Calculations on nickel silicide (Ni₂Si₃) (P6₃/mmc) with r²SCAN yield a calculated band gap of 0.0 eV.
Calculations on GeSiSe₃ (C2/m) with HSE yield a calculated band gap of 1.5 eV.
With G0W0 with spin-orbit coupling, we obtain for yttrium dititanate (P2₁/c) a calculated band gap of 6.4 eV.
With HSE, we obtain for lead zirconium oxide (PbZrO₄) (P-42₁m) a calculated band gap of 2.5 eV.
Calculations on indium tungsten oxide (In₆WO₁₂) (R-3) with HSEsol yield a calculated band gap of 3.8 eV.
With HSEsol, we obtain for K2CuAs (Cmcm) a calculated band gap of 1.8 eV.
Calculations on antimony pentachloride (P6₃/mmc) with HSE yield a calculated band gap of 2.6 eV.
In experiments on InS (Pnnm), the band gap is 1.9 eV (single crystal, 300 K, optical measurements). Calculations on orthorhombic indium monosulfide with DD-r²SCANH with spin-orbit coupling yield a calculated band gap of 2.0 eV.
Calculations on ScHf (Pmma) with r²SCAN yield a calculated band gap of 0.0 eV.
With r²SCAN+rVV10, we obtain for thallium indium selenide (TlIn₅Se₇) (P2₁/m) a calculated band gap of 0.5 eV.
With HSE, we obtain for RuPSe (P2₁/c) a calculated band gap of 0.8 eV.
When CaMg2N2 (P-3m1) is measured, the band gap is 3.2 eV (trigonal P-3m1, powder, 300 K, diffuse reflectance). With r²SCAN, we obtain for calcium magnesium nitride (P-3m1) a calculated band gap of 2.8 eV.
With HSE, we obtain for KSbB₂O₆ (Cc) a calculated band gap of 5.0 eV.
Calculations on Zn₂NiSeO₆ (R3) with r²SCAN+U yield a calculated band gap of 1.9 eV.
Calculations on Cu₂TeBr (I-42d) with r²SCAN yield a calculated band gap of 0.0 eV.
Experiment gives In0.5Al0.5N (alloy, wurtzite, P63mc) an optical gap of 2.56 eV (film, sputtered on sapphire, degenerate n-type 10^20-10^21 cm-3, Burstein-Moss shifted). Calculations on ordered In₀.₅Al₀.₅N (Pna2₁) with HSE yield a calculated band gap of 2.8 eV.
Calculations on copper aluminum telluride (CuAl₅Te₈) (P-42m) with HSE yield a calculated band gap of 1.6 eV.
Measurements on BaSnO3 (Pm-3m) find a band gap of 3.1 eV (perovskite). With r²SCAN, we obtain for perovskite barium stannate a calculated band gap of 1.6 eV.
Calculations on Mn5GeB2 (I4/mcm) with r²SCAN yield a calculated band gap of 0.0 eV.
With r²SCAN, we obtain for CuCd2GaS4 (I-42m) a calculated band gap of 1.0 eV.
In the lab, BiMn2O5 (Pbam) shows a band gap of 1.2 eV (approximate value). With HSE, we obtain for bismuth manganese oxide (BiMn₂O₅) (Pbam) a calculated band gap of 2.8 eV.
With HSE, we obtain for lead orthovanadate (C2) a calculated band gap of 4.2 eV.
With HSE, we obtain for indium gallium telluride (InGa₂Te₃) (C2/m) a calculated band gap of 1.6 eV.
When CoAsS (cobaltite, Pca21) is measured, the band gap is 0.75 eV (298 K). With DD-r²SCANH with spin-orbit coupling, we obtain for cobalt sulfarsenide (P2₁3) a calculated band gap of 1.4 eV.